Comparing methods with experiment: volume

Cd2(C4O4)(OH)2 (Pbca). Calculations give 11.21 Å³/atom with r2SCAN+rVV10. In the lab it is 11.34 Å³/atom (291 K, diffraction).

RbW3Cl9 (P-3). Calculations give 26.13 Å³/atom with r2SCAN+U. Measurements give 24.23 Å³/atom (298 K, diffraction).

MnP4O11 (P-1). Calculations give 13.06 Å³/atom with r2SCAN+U. Experiment gives 12.91 Å³/atom (diffraction).

C6H7BrO4 (P21). Calculations give 10.15 Å³/atom with r2SCAN+rVV10. Experiment gives 10.81 Å³/atom (173 K, diffraction).

RbCd(CO3)F (P-6c2). Calculations give 15.29 Å³/atom with DFT (r2SCAN). Measurements give 15.23 Å³/atom (293 K, diffraction).

Rb2LiNbS4 (P-1). Calculations give 27.83 Å³/atom with r2SCAN+rVV10. Measurements give 27.91 Å³/atom (diffraction).

realgar (As4S4) (P21/c). Calculations give 24.36 Å³/atom with rev-vdW-DF2, 24.99 Å³/atom with r2SCAN+rVV10 and 24.92 Å³/atom with r2SCAN+D3(BJ). Measurements give 24.99 Å³/atom (293 K, diffraction), 24.96 Å³/atom (293 K, diffraction) and 24.90 Å³/atom (296 K, diffraction).

BaAg2GeS4 (I-42m). Calculations give 23.91 Å³/atom with hybrid DFT (HSE06), 22.73 Å³/atom with DFT-PBEsol and 23.71 Å³/atom with DFT (r2SCAN). Measurements give 23.36 Å³/atom (diffraction).